Calculated properties

We ran r2SCAN+D3(BJ) on NbSeS (#12) and found that its ΔE_f is -1.10 eV/atom.

We ran r2SCAN on Rh2PtTi2Al2 (#11) (2 + 2 superlattice) and found that its ΔE_f is -0.89 eV/atom.

We ran HSE06 on PdAg2Se (Cmcm) (remark: doubtful: it includes the strain energy of another functional's geometry) and found that its ΔE_f is -0.26 eV/atom.

We ran HSE06 on Pd2NiPtSi2 (#11) (2 + 2 superlattice) and found that its ΔE_f is -0.80 eV/atom.

When KBaP (#216) is calculated with r2SCAN, the ΔE_f is -0.88 eV/atom.

We ran r2SCAN on YGaGe (#10) (1 + 1 superlattice) and found that its ΔE_f is -0.69 eV/atom.

We ran MS-PBEl on Hf2RuRh (#123) (3 + 3 superlattice) (remark: doubtful: it includes the strain energy of another functional's geometry) and found that its ΔE_f is -0.86 eV/atom.

When Ti5V (#189) is calculated with r2SCAN (remark: doubtful: a missing or small moment may come from starting with too little spin, or none), the ΔE_f is 0.08 eV/atom.

When Ti6SnPb (#147) (3 + 3 superlattice) is calculated with MACE-MPA-0 (machine-learned potential), the ΔE_f is -0.20 eV/atom.

When GdScCu4 (#53) (2 + 2 superlattice) is calculated with PBEsol, the ΔE_f is -0.21 eV/atom.

We ran PBEsol on BSiGeAs (#81) (2 + 2 superlattice) and found that its ΔE_f is 0.01 eV/atom.

When YCoFeGe2 (I-4m2) is calculated with LAK, the ΔE_f is -0.23 eV/atom.

When Ta3Nb3Pt2 (R-3) (2 + 2 superlattice) is calculated with r2SCAN, the ΔE_f is -0.46 eV/atom.

We ran rVV10 on CdI2-type silicon disulfide and found that its ΔE_f is -0.62 eV/atom. In the lab, SiS2 (Ibam) shows a formation enthalpy of -250 kJ/mol (298 K, thermochemical tables).

When NiAuSn4 (#123) is calculated with PBEsol, the ΔE_f is -0.18 eV/atom.

We ran r2SCAN on CoNi4Ir7 (#65) and found that its ΔE_f is 0.07 eV/atom.

We ran MS-B86bl on PtMn2Ni2 (#83) (1 + 1 superlattice) and found that its ΔE_f is -0.29 eV/atom.

When CdGeP2 (cadmium germanium phosphide) (#160) is calculated with RPA@r2SCAN, the ΔE_f is 0.04 eV/atom. Measurements on CdGeP2 (I-42d) find a formation enthalpy of -97.2 kJ/mol.

We ran MACE-MPA-0 (machine-learned potential) on CuScS2 (#122) and found that its ΔE_f is -1.14 eV/atom.

When Be4IrAl (#216) is calculated with LDA (remark: doubtful: it includes the strain energy of another functional's geometry), the ΔE_f is -0.58 eV/atom.

When Pb2Cd2S3Se (#160) is calculated with optB88-vdW (remark: doubtful: it includes the strain energy of another functional's geometry), the ΔE_f is -0.72 eV/atom.

When Ni3Cu (Imm2) is calculated with MACE-MPA-0 (machine-learned potential), the ΔE_f is 0.04 eV/atom.

We ran HSE06 on SnGeS4 (P2221) (2 + 2 superlattice) and found that its ΔE_f is -0.36 eV/atom.

We ran HSE06 on orthorhombic perovskite potassium niobium oxide and found that its ΔE_f is -2.65 eV/atom. When it is measured, the formation enthalpy is -1336 kJ/mol (orthorhombic perovskite, powder, 298 K, oxide melt solution calorimetry with thermochemical cycle).

When Ca2PdIrIn (Pmmn) (2 + 2 superlattice) is calculated with r2SCAN, the ΔE_f is -0.66 eV/atom.

We ran r2SCAN on Nb4PdIn (#65) and found that its ΔE_f is -0.22 eV/atom.

When LiBC (lithium borocarbide) (#194) is calculated with r2SCAN, the ΔE_f is -0.51 eV/atom.

We ran PET-OMat-S (machine-learned potential) on LaAu4Ag (#216) and found that its ΔE_f is -0.48 eV/atom.

We ran r2SCAN on BaCaO4 (#65) (1 + 1 superlattice) and found that its ΔE_f is -2.01 eV/atom.

We ran PBEsol on Zn4SSeTe2 (I-4) and found that its ΔE_f is -0.55 eV/atom.

When E-phase TiNiSi is calculated with r2SCAN, the ΔE_f is -0.87 eV/atom.

We ran r2SCAN on Ta4CoNi (#67) (1 + 1 superlattice) and found that its ΔE_f is -0.21 eV/atom.